{"compound": "In2Te3", "space_group": "Imm2, No. 44", "system": "at the r2SCAN+rVV10 geometry", "method": "PBE0", "computed band-gap energy [eV]": 1.54, "lab value": "In2Te3 (defect zincblende, F-43m): band gap 1.12 eV"}
{"compound": "hexagonal MnPtGa", "space_group": "P63/mmc, No. 194", "method": "GGA-PBE", "remark": "in its own antiferromagnetic order", "net magnetization [μ_B/atom]": 0.00, "lab value": "saturation moment per atom 0.8767 μB (Ni2In type, powder, 4 K, VSM magnetometry)"}